CsKPdH2 in I4mm, (110) surface, 12.0 Å film by GGA-PBEsol → IP 3.0 eV
La2Ni3Pd4 in Fmmm by WC (remark: doubtful: it includes the strain energy of another functional's geometry) → heat of formation -0.5 eV per atom
KMgSbBr2Cl4 in C2 by PET-OMat-S (machine-learned potential) → heat of formation -1.5 eV per atom
MgYAu2 in Fm-3m, Ni(Au) defect, 1 out of 16 by r²SCAN → substitutional energy 1.4 eV
BiTaO4 in P-1, Mo(Bi) defect (site 2 of 2), 1 out of 4 by HISS (remark: doubtful) → computed max. energy gap near E_F 3.003 eV [measured: undoped BiTaO4 (P-1): band gap 2.77 eV (powder, UV-visible diffuse reflectance)]
HfTe2 in P-3m1, Vac(Hf)⁰ defect, (0001)-oriented, in-plane biaxial strain of -2.4%, supercell size 27 atoms by r2SCAN+rVV10 (remark: doubtful) → electronic DOS in a window of about ±0.4 eV centered on the Fermi energy 0.360 states/eV per atom
Sr2In3GaO8 in R-3m by LDA (remark: doubtful: it includes the strain energy of another functional's geometry) → heat of formation -2.3 eV per atom
HgSbTeI in Cm, In(Hg) defect, 1 out of 6 by GGA-PBEsol (remark: doubtful) → substitutional energy 0.4 eV
LaNi2GeN(100) slab in Cmcm, thickness t = 3.7 Å by HSE → vacuum work function 3.3 eV
ordered PtS0.5Se1.5 in Cm, 2D slab, N = 2 layers by r2SCAN+D3(BJ) (remark: doubtful) → E_vac − E_CBM 4.9 eV
CuAuAg3 in C2/c by r²SCAN → average volume per atom 16 Å3/atom
RbLaTl2Br6 in R3, Sr(Rb) defect, 1 out of 4 by r2SCAN+D3(BJ) → net spin magnetization integrated over the cell 1 μ_B, max. atomic spin moment m_s 0.112 μ_B
YPdAu4 in R3m by HSE → heat of formation -0.6 eV per atom
CaPtSi(010) slab in Pnma, thickness t = 8.7 Å by HSE12 → computed band gap 0.0 eV
Ca2CuFeO3S, slab cut parallel to the (100) plane, ~8 Å thick, outermost Fe replaced by Mn by HSE → max. atomic spin moment m_s 3.993 μ_B
Ir4Ni4Pd in I4/mmm by optB86b-vdW+SOC → magnetic moment per atom 0.2 μB/atom
Hf4C3S in R-3m, C(S)⁰ defect, simulation box of 32 atoms by r²SCAN → average outward displacement of the defect's nearest neighbors -0.183 Å, greatest distance moved by any host atom 0.190 Å
Sc3Ru2Ni(110) slab in P4/mmm, thickness t = 4.5 Å by HSE → electronic DOS in a window of about ±0.2 eV centered on the Fermi energy 0.386 states/eV per atom
YScAlInN4 in Cm, C substituting for N (next to 2 Al, 1 In, 1 Sc and 2 Y), 1 in 16 by MACE-MPA-0 (machine-learned potential) → substitutional energy 2.8 eV
Ti2HfCN2 in P-3m1 by HSE → electronic DOS in a window of about ±0.4 eV centered on the Fermi energy 0.265 states/eV per atom
Nb3Ni in Pm-3n, Fe(Ni) defect, 1 out of 8 by rev-vdW-DF2 → electronic DOS in a window of about ±0.4 eV centered on the Fermi energy 1.111 states/eV per atom
Sr2RuPt3Ge4 in P-4m2, Pt(i)⁰ defect, simulation box of 30 atoms by GGA-PBEsol → electronic DOS in a window of about ±0.4 eV centered on the Fermi energy 0.399 states/eV per atom
ordered Cd0.8Zn0.2S(010) slab in Imm2, thickness t = 10.2 Å by r²SCAN → computed band gap 2.1 eV
MgNbGa2 in P4/mmm, Cd substituting for Mg, 1 in 8 by r²SCAN → electronic DOS in a window of about ±0.4 eV centered on the Fermi energy 0.479 states/eV per atom
RhCo8(100) slab in I4/mmm, thickness t = 7.5 Å by r²SCAN → electronic DOS in a window of about ±0.2 eV centered on the Fermi energy 0.777 states/eV per atom, spin polarization around the Fermi energy -61.41 %, max. atomic spin moment m_s 2.152 μ_B
wolframite-type ScNbO4, Si(O) defect (next to 2 Nb and 1 Sc), 6.25% Si substitution by r²SCAN → computed max. energy gap near E_F 2.275 eV, computed electronic gap between occupied and empty levels 0.897 eV [measured: undoped ScNbO4 (monoclinic wolframite-type, P2/c): band gap 4.8 eV (powder, UV-vis diffuse reflectance)]
Nb2B3 in Cmcm, Zr substituting for Nb (7-fold site), 12.5% Zr by HSEsol+SOC → electronic DOS in a window of about ±0.4 eV centered on the Fermi energy 0.239 states/eV per atom
MnCo4Ni4(100) slab in I4/mmm, thickness t = 14.8 Å by GGA-PBEsol → magnetic moment per atom 1.3 μB/atom
ordered Nb3Te0.5S0.5 in Pm-3 by PBEsol+DMFT → highest long-lived on-site d-electron moment in the paramagnetic (PM) phase 0.075 μ_B, maximum short-time (τ = 0) d-shell moment 1.727 μ_B, quasiparticle mass enhancement 1.089
Pb3O4 in Pbam, Ca(Pb) defect (site 2 of 2), 1 out of 12 by GGA-PBEsol → computed max. energy gap near E_F 1.016 eV, computed electronic gap between occupied and empty levels 1.016 eV [measured: undoped Pb3O4 (red lead, P42/mbc): band gap 2.25 eV]
TaVAl6 in P4/mmm, Ge(Al) defect (next to 8 Al and 4 V), 16.7% Ge substitution by HSE → electronic DOS in a window of about ±0.4 eV centered on the Fermi energy 0.300 states/eV per atom
ordered Mg0.5Zn0.5S in P-4m2, Cu(Mg) defect, 1 out of 8 by GGA-PBEsol → substitutional energy 3.1 eV